AgCuCdSiTe4 (#82), under biaxial strain of +0.8% in the (001) plane / PBEsol / calculated smallest direct gap: 0.218 eV
BaAl2Ti2O8 (#147) / GW (G₀W₀@PBEsol) / calculated smallest direct gap: 6.841 eV
CsRbCa2Sb2 (P4mm) / HSE06 / calculated smallest direct gap: 2.280 eV
ordered Sb2Se1.25S0.25Te1.5 (#8), uniaxially strained by -1.5% along [100] / r2SCAN+D3(BJ) / calculated smallest direct gap: 0.414 eV
La3Ag3Sb4 (#220), with the lattice vectors of La3Au3Sb4 / GW (G₀W₀@HSE06) / calculated smallest direct gap: 1.048 eV
In2Ga2B4AsP7 (#1), P1 ordering, 26% unlike pairs / GW (G₀W₀@HSE06) (remark: doubtful: a label or description may not fit the structure that was computed) / calculated smallest direct gap: 1.013 eV
Nb3TeI7 (#156), uniaxially strained by +0.8% along [11-20] / HSE06+D3(BJ) / calculated smallest direct gap: 1.195 eV
Sn2As2Te5 (#164), under biaxial strain of -1.5% in the (0001) plane / r2SCANh (remark: doubtful) / calculated smallest direct gap: 0.476 eV
chalcopyrite CdGeAs2, (100)-plane biaxial strain: -3.6%, cell clamped out of plane / B3LYP / calculated smallest direct gap: 1.046 eV [experimental value: unstrained CdGeAs2 (chalcopyrite, I-42d): band gap = 0.53 eV (298 K)]
PbSnMgTe3 (#44), under biaxial strain of +2% in the (100) plane / r2SCAN / calculated smallest direct gap: 1.077 eV
Cu2NbVO6 (R3), -4.5% uniaxial strain along [0001] / r2SCAN0 / calculated smallest direct gap: 2.367 eV
CdHg4Se5 (I-4), -4.5% biaxial strain in the (001) plane, other dimensions held / HSE06 / calculated smallest direct gap: 0.242 eV
Cs2InCl5 (#123), uniaxially strained by -0.5% along [100] / MN12-SX / calculated smallest direct gap: 3.819 eV
C16H15 (#2) / non-SCC DFTB+LJ (tight binding) / calculated smallest direct gap: 0.592 eV
Co2Si-type Sr2Ge / r2SCAN / calculated smallest direct gap: 0.666 eV
He (Fm-3m) / r2SCAN+D3(BJ) / calculated smallest direct gap: 18.30 eV
MgMoN2 (#194), shear strain of +3% between the [11-20] and [0001] directions / AM05 / calculated smallest direct gap: 1.636 eV
ordered Sr2CaSn0.5Ge0.5Se4 (#12), shear strain of +2.4% between the [001] and [010] directions / HSE06 / calculated smallest direct gap: 2.320 eV
C5H4N2O3Te2 (#2) / r2SCAN+D4 / calculated smallest direct gap: 2.271 eV
C17H10N5O8S4 (#2) / DD-r2SCANH (remark: doubtful: the k-mesh, or the interpolation on it, may be too coarse) / calculated smallest direct gap: 1.660 eV
C2H8INOGe (#2), under an applied pressure of 4.5 GPa / DD-r2SCANH / calculated smallest direct gap: 5.674 eV
BiNbO4 (#36), uniaxially strained by -1% along [010] / PBEsol / calculated smallest direct gap: 2.750 eV [experimental value: unstrained BiNbO4 (P-1): band gap = 3.36 eV (powder, diffuse reflectance)]
ordered Sc0.5Ga0.25Al0.25N (#82), +3% strain along [110], no Poisson relaxation / HSE06 / calculated smallest direct gap: 4.135 eV
MgCdZn4S2Se4 (P1) / r2SCAN / calculated smallest direct gap: 1.989 eV
ordered Mg0.25Cd0.75Te (#121) / HSE06 / calculated smallest direct gap: 1.934 eV / directional harmonic mean hole mass ⟨1/mh*⟩⁻¹: 0.278 m₀
BeP2 (#14), under an applied pressure of 2.5 GPa / HSE06 / calculated smallest direct gap: 1.774 eV
ordered ZnS0.25Se0.5Te0.25 (#115) / ωB97X / calculated smallest direct gap: 6.745 eV
B6NP5 (#25), under biaxial strain of +1.5% in the (001) plane / DD-RSH-CAM / calculated smallest direct gap: 1.628 eV / median photon energy hν for optical transitions: 7.110 eV
Cs2CoSeSF (#8), +2% strain along [11-20], no Poisson relaxation / BEEF-vdW / calculated smallest direct gap: 0.907 eV
Rb2Sn2AsBi (P3m1) / HSE06 / calculated smallest direct gap: 0.263 eV
KInC2O6 (#148) / MN15 / calculated smallest direct gap: 8.212 eV / median photon energy hν for optical transitions: 16.31 eV
Ni3ZnO7 (#148), under biaxial strain of +1% in the (0001) plane / HSE06 / calculated smallest direct gap: 2.599 eV / strain energy: 2.329 meV per atom / average in-plane stress (tensile positive): 3.780 GPa